Computed values

## cubic K₂TaVO₆ (Fm3̄m)
DFT-PBE results
E_form: -2.38 eV/atom

## MoSSe, 2D sheet
MACE-MPA-0 (machine-learned potential) results
lowest optical phonon frequency at Γ (imaginary shown as negative): 184.6 cm⁻¹

## rhombohedral MgGeSn₂O₆ (R3)
DFT-PBE results
remark: doubtful: the result may have an error that comes from the set-up or the analysis
first-shell ⟨d⟩ at the Sn site: 2.105 Å

## trigonal Sc₂GaN₃ (P3̄m1), (0001)-plane biaxial strain: +2.4%
DFT-r2SCAN results
CBM effective mass: 0.44 m0

## rhombohedral HfTiO₄ (R3̄m), external pressure of 20 GPa
DFT-PBE results
CBM effective mass: 0.89 m0

## monoclinic PtCo₃GeSi₃ (Pm), (001)-plane biaxial strain: -1.2%
DFT-PBE results
electronic DOS g(E_F): 0.285 states/eV per atom
ΔE vs. the undeformed cell: 3.574 meV atom⁻¹
mean in-plane stress σ_∥ (positive = tensile): -3.791 GPa

## tetragonal GaAl₃N₄ (P4̄m2), external pressure of 15 GPa
PBEsol+D3 results
calculated E_g (direct): 3.338 eV
measured: GaAl3N4 (alloy, P63mc): band gap = 5.2 eV (film, doped, 295 K, photoluminescence)

## brannerite-type ZnV₂O₆ (C2/m), uniaxial strain ε = -3.6% along [010]
DFT (LDA) results
remark: doubtful
CBM effective mass: 1.87 m0

## InAlN2 (P3m1)
DFT-PBEsol results
directionally averaged hole effective mass (harmonic mean): 0.395 m0

## SnGeSi2O8 (Cmm2), -1% uniaxial strain along [100]
SevenNet-l3i5+D3(BJ) (machine-learned potential) results
volume per atom: 9.2 A^3/atom

## monoclinic CuIn₂Al₃O₈ (Cm)
MACE-MPA-0 (machine-learned potential) results
B_0: 158 GPa

## tetragonal MgCdTe₂ (P4/mmm), uniaxial strain ε = -1.5% along [001]
DFT-PBE results
density of states within about 0.2 eV of the Fermi energy: 0.249 states/eV per atom
average electron speed at the Fermi level: 4.173 10⁵ m/s
ΔE vs. the undeformed cell: 1.183 meV atom⁻¹
longitudinal stress in uniaxial tension (+) or compression (−): -0.998 GPa

## 2H-SnS2 (P-3m1), -2.4% biaxial strain in the (0001) plane, other dimensions held
PET-OMAD-S+D3(BJ) (machine-learned potential) results
ΔE vs. the undeformed cell: 13.62 meV atom⁻¹
mean in-plane stress σ_∥ (positive = tensile): -4.593 GPa

## orthorhombic Nb₂WMoS₈ (Pmm2), (010)-plane biaxial strain: -1%
r2SCAN+D3(BJ) results
density of states within about 0.4 eV of the Fermi energy: 0.406 states/eV per atom
ΔE vs. the undeformed cell: 3.195 meV atom⁻¹
mean in-plane stress σ_∥ (positive = tensile): -2.795 GPa

## monoclinic Ti₄CN₃ (C2/m), (001)-plane biaxial strain: +1.2%
DFT-PBEsol results
distance from nitrogen to the furthest atom in its first coordination sphere: 2.153 Å
strain perpendicular to the (001) plane: -0.610 %

## NaLaHf2O6 (Pmm2)
DFT-PBEsol results
remark: doubtful
directionally averaged hole effective mass (harmonic mean): 1.786 m0

## cubic antiperovskite Na₃OCl
DFT (LDA) results
directionally averaged hole effective mass (harmonic mean): 1.599 m0

## monoclinic Ag₂GeO₂ (C2/c), uniaxial [001] strain of +3%, laterally clamped
DFT-PBEsol results
mean nearest-neighbour distance: 1.996 Å
smallest first-neighbour distance of oxygen: 1.919 Å
distance from oxygen to the furthest atom in its first coordination sphere: 2.258 Å

## cubic Mo₃Al (Fm3̄m)
DFT-PBEsol results
lowest optical phonon frequency at Γ (imaginary shown as negative): 176.4 cm⁻¹

## VSeTe, 2D sheet, uniaxial strain of +3% parallel to the shortest primitive vector, no Poisson relaxation
r2SCAN+rVV10 results
CBM effective mass: 0.78 m0

## Mg2TiSiO6 (R-3), R-3 order with 0% unlike pairs
DFT-PBEsol results
volume per atom: 9.5 A^3/atom

## rhombohedral InAl₂GaS₆ (R3)
PET-MAD-S 1.6+D3(BJ) (machine-learned potential) results
volume per atom: 18.4 A^3/atom

## hexagonal InGa₃N₄ (P6₃mc), shear strain of +1.12% between the [11̄00] and [0001] directions
DFT-PBEsol results
lowest optical phonon frequency at Γ (imaginary shown as negative): 101.0 cm⁻¹

## rhombohedral W₄CoNi (R3̄m), external pressure of 9 GPa
DFT-r2SCAN results
density of states within about 0.2 eV of the Fermi energy: 0.799 states/eV per atom
spin polarization near the Fermi level: 2.94 %
largest local magnetic moment (spin contribution): 1.175 Bohr magnetons